Calculated properties

Ni3Cu3Sn2 in Pm by GGA-PBEsol -> d_min(Sn–first shell) 2.617 Å, longest Sn bond length in the first coordination shell 2.733 Å
Sr2TiRuO6 in P4/mmm, +1.2% biaxial strain in the (100) plane by r²SCAN -> electronic density of states near the Fermi level (within about 0.2 eV) 0.133 states/eV per atom, spin polarisation near the Fermi level -85.42 %, maximum atom-resolved spin moment 1.427 μ_B, energy difference ΔE with respect to the unstrained lattice 4.009 meV/atom, mean in-plane stress (negative in compression) 4.689 GPa
indium (In) in Im-3m by r²SCAN -> mean atomic volume 27 Å³/atom [lab value: In (I4/mmm): volume 26.02 Å³/atom (diffraction)]
ordered Mg0.8Cd0.2Se in R3m by MACE-MPA-0 (machine-learned potential) -> ΔEf -1.1 eV per atom
InGa4N5 in R3m by GGA-PBEsol -> mean atomic volume 12 Å³/atom
alpha-Hg2MoO4 in C2/c by r2SCAN+rVV10 -> mean atomic volume 16 Å³/atom
ordered Cs0.5Rb0.5 in P4/mmm, (001)-plane biaxial strain: -2.4% by GGA-PBE (remark: without LO-TO splitting) -> ω_max(Γ) 43 cm^-1
PtCu5 in C2/m, under uniaxial strain of +0.5% in the [001] direction by MEAM (force field) -> mean atomic volume 12 Å³/atom
HfWO4 in P21 by PET-MAD-S 1.6 (machine-learned potential) -> mean atomic volume 11 Å³/atom
Au2AgPd in P-6m2, lattice parameters set to Au2AgIn values by GGA-PBE -> electronic density of states near the Fermi level (within about 0.2 eV) 0.429 states/eV per atom, mean Fermi velocity ⟨vF⟩ 7.500 10⁵ m/s
MgSrO4 in I422 by r²SCAN -> mean atomic volume 12 Å³/atom
CsRbZrI6 in F-43m by MACE-MPA-0 (machine-learned potential) -> mean atomic volume 47 Å³/atom